tetragonal KNi₂Se₂ [I4/mmm], manganese-on-nickel substitution, 1-in-10 replacement by DFT-r2SCAN → DOS within ~0.4 eV of EF 0.656 states/eV per atom, electron spin polarization in an energy window around EF -27.11 %, net magnetic moment of the simulation cell (spin only) 14.35 μ_B, largest local spin magnetic moment μ_spin 3.924 μ_B
trigonal Cd₂MnS₃ [P3m1], phosphorus-on-sulfur substitution (next to 3 Cd and 1 Mn), 1-in-12 replacement by DFT-r2SCAN (remark: not the ground state) → net magnetic moment of the simulation cell (spin only) 19 μ_B, largest local spin magnetic moment μ_spin 4.212 μ_B
hexagonal ordered Cd₀.₅Zn₀.₅S [P6₃mc], (101̄0)-oriented surface, film thickness 6.9 Å by DFT-PBE → CBM depth below vacuum 4.32 eV
monoclinic Ag₃O₄ [P2₁/c], (0 1 0)-oriented surface, film thickness 4.6 Å by DFT-PBEsol → surface energy γ 1.05 J/m2
AlB5N6 [P-62m] by HSE06@PBE → computed bandgap 5.19 eV
zinc-blende InAs [F-43m] by optB88-vdW → V/N 30.0 Å3/atom [experiment: volume = 27.79 Å³/atom (diffraction)]
SnSiO4 [Cmmm] by MACE-MPA-0+D3(BJ) (machine-learned potential) → V/N 10.1 Å3/atom
rhombohedral HfZrCN [R3m], neutral hafnium-site vacancy, 28-atom host supercell by DFT-PBEsol → DOS within ~0.4 eV of EF 0.171 states/eV per atom
tetragonal BaIn₄Si₃ [P4/mmm], neutral silicon-site vacancy (5-fold site), 32-site supercell, all Δμ = 0 relative to the elemental phases by DFT (LDA) (remark: doubtful: it includes the strain energy of another functional's geometry) → formation energy E_f 0.19 eV
K2CuAs [Cmcm] by PBE+D3 → computed bandgap 1.01 eV
ordered In₀.₅Ga₀.₅Se₀.₇₅Te₀.₂₅, arsenic-on-selenium substitution (site 3 of 3) in a sheet, dopant: As, 8.33% by DFT-PBEsol → distance between the outermost atomic planes 5.326 angstrom, avg. dopant–NN distance (3 neighbors) 2.488 angstrom, relative change in area per atom -0.143 %
Au [Fm-3m] by r2SCAN+rVV10 → V/N 17.2 Å3/atom [experiment: volume = 16.96 Å³/atom (diffraction)]
BiSb₃Te₆, nanosheet by PBEsol+D3(BJ) → CBM depth below vacuum 4.34 eV
SnBiSbTe4 [R3m], sheet, 2 layers by DFT (LDA) → CBM depth below vacuum 4.55 eV
rhombohedral Ti₂O₃ [R3̄c], (0001)-oriented surface, film thickness 11.5 Å by DFT-r2SCAN → DOS within ~0.2 eV of EF 0.854 states/eV per atom
trigonal BeZnSe₂ [P3m1], neutral beryllium on the zinc site, 36-site supercell, all Δμ = 0 relative to the elemental phases by rVV10 (remark: doubtful: it includes the strain energy of another functional's geometry) → formation energy E_f -0.58 eV
monoclinic ordered YSc₃Al₀.₅In₀.₅N₅ [Pm] by SevenNet-0 (machine-learned potential) → formation enthalpy -1.57 eV per atom
trigonal Tl₂TiF₆ [P3̄m1], (112̄0)-oriented surface, film thickness 5.9 Å by DFT-PBEsol → mean distance to the closest neighbouring atom 2.051 angstrom, slab thickness between the outermost nuclei 5.080 angstrom, separation of the closest pair of atoms 1.820 angstrom
orthorhombic TlIn [Imma], (1 1 0)-oriented surface, film thickness 5.6 Å by DFT-PBE (remark: doubtful) → DOS within ~0.2 eV of EF 0.650 states/eV per atom
tetragonal Pd₅CdAs [P4/mmm], zinc-on-palladium substitution (12-fold site), dopant: Zn, 20% by DFT-r2SCAN → cell parameter a 4.056 angstrom, c-axis length 6.877 angstrom, avg. dopant–NN distance (12 neighbors) 2.826 angstrom, relative change in volume per atom -0.290 %
rhombohedral BaTiO₃ by DFT-r2SCAN → V/N 13.0 Å3/atom [experiment: volume = 12.83 Å³/atom (diffraction)]
InGa₂Se₃, germanium-on-indium substitution (site 2 of 2) in a sheet, dopant: Ge, 25% by DFT-PBEsol → distance between the outermost atomic planes 5.306 angstrom, avg. dopant–NN distance (4 neighbors) 2.510 angstrom, relative change in area per atom 0.233 %
monoclinic ScNbP₂Br₂ [Pm], nanosheet, 2L by PET-OMAD-S+D3(BJ) (machine-learned potential) → energy of cleavage 0.68 J/m2
orthorhombic FeNiB [Ima2], neutral boron on the nickel site, 24-site supercell, all Δμ = 0 relative to the elemental phases by DFT-r2SCAN (remark: doubtful: it includes the strain energy of another functional's geometry) → formation energy E_f 1.73 eV
orthorhombic ordered Ta₀.₅Nb₀.₅Sb [Imm2], tungsten-on-tantalum substitution, dopant: W, 20% by DFT-PBEsol → cell parameter a 3.690 angstrom, b 3.702 angstrom, c-axis length 12.02 angstrom, avg. dopant–NN distance (6 neighbors) 2.754 angstrom, relative change in volume per atom -0.775 %
rock-salt RbF, (0 0 1)-oriented surface, film thickness 16.8 Å by WC (remark: doubtful: it includes the strain energy of another functional's geometry) → surface energy γ 0.14 J/m2
rhombohedral ordered In₀.₅Al₀.₅P₀.₅As₀.₅ [R3m], (112̄0)-oriented surface, film thickness 4.1 Å by DFT-PBEsol → CBM depth below vacuum 3.76 eV
orthorhombic BaSrZrSnO₆ [Pmmm] by DFT-PBEsol → average electron effective mass 0.40 m₀
MgZn2Se3 [Imm2] by HSE06@PBE → computed direct band gap 2.675 eV
tetragonal Cu₂CdTiS₄ [I4̄2m] by DFT-PBEsol → formation enthalpy -0.73 eV per atom
orthorhombic SrCu₂O₂ [Fddd], chlorine-on-oxygen substitution, 1-in-12 replacement by PBE+U (remark: doubtful: the moment doesn't fit the electron count, so bands are partly filled on this k-mesh) → net magnetic moment of the simulation cell (spin only) 0.788 μ_B, largest local spin magnetic moment μ_spin 0.144 μ_B
orthorhombic TiNbGe₄ [F222] by DFT-PBEsol (remark: without LO-TO splitting) → highest Γ-point phonon frequency 290 1/cm